Calculated properties

| crystal | symmetry | system | theory | remark | formation energy [eV/atom] | measured |
|---|---|---|---|---|---|---|
| RbKCo₂O₄ | P1̄, no. 2 | - | PBE+U | - | -1.50 | - |
| Cu₃Ni | Pm3̄m, no. 221 | - | PBEsol | - | 0.01 | - |
| α-quartz GeO₂ | P3₂21, no. 154 | - | PBE | - | -1.57 | formation enthalpy = -550 kJ/mol (298 K, thermochemical tables) |
| Zr₂CN | C2/c, no. 15 | - | SevenNet-0 (machine-learned potential) | - | -1.34 | - |
| ZrReS₄ | P6̄m2, no. 187 | - | PBE+D3(BJ) | - | -0.92 | - |
| Ge₂GaSb₃Te₄Se₄ | Cm, no. 8 | - | PBE | doubtful: it includes the strain energy of another functional's geometry | -0.06 | - |
| TiSSe | - | nanosheet | PBEsol | - | -1.11 | - |
| PtCoNi₆ | P4/mmm, no. 123 | - | PET-OMat-S (machine-learned potential) | - | -0.03 | - |
| LaTi₂ScO₆ | Cm, no. 8 | - | PBEsol | - | -3.15 | - |
| AsSbSTe2 | R3m | - | PBE+D3(BJ) | - | -0.07 | - |
| Li₃AuB₄C₄ | P2/m, no. 10 | - | PBE | - | -0.16 | - |
| SiNb₃C₂N₂ | P6̄m2, no. 187 | - | LDA | doubtful: it includes the strain energy of another functional's geometry | -0.57 | - |
| DyFePt₄ | P6̄m2, no. 187 | - | PBEsol | - | -0.53 | - |
| Hg3Zn3S5Se | P3m1 | - | MACE-MPA-0 (machine-learned potential) | - | -0.43 | - |
| WAlN₂ | P6₃/mmc, no. 194 | - | PET-MAD-S 1.6 (machine-learned potential) | - | -0.79 | - |
| Pb₂ZrSnO₆ | Amm2, no. 38 | - | PBEsol | - | -2.03 | - |
| MnNbI₆ | P3̄1m, no. 162 | - | r2SCAN+rVV10 | doubtful: it includes the strain energy of another functional's geometry | -0.94 | - |
| AuCuI₂ | P3m1, no. 156 | - | PBE | - | -0.13 | - |
| TiGeS3Se | P3m1 | - | PBE+D3(BJ) | - | -0.82 | - |
| Sc₂GeSiO₇ | Cm, no. 8 | - | r2SCAN | - | -3.10 | - |
| Hf₅ZrN₆ | P2/m, no. 10 | - | PBEsol | - | -1.98 | - |
| IrNiSi2 | Pmn21 | - | r2SCAN | - | -0.64 | - |
| Ca₃Ce₃CdPb | R3̄m, no. 166 | - | MACE-MPA-0 (machine-learned potential) | - | -0.09 | - |
| FeInGaO₄ | R3m, no. 160 | - | r2SCAN | not the ground state; doubtful: it includes the strain energy of another functional's geometry | -1.72 | - |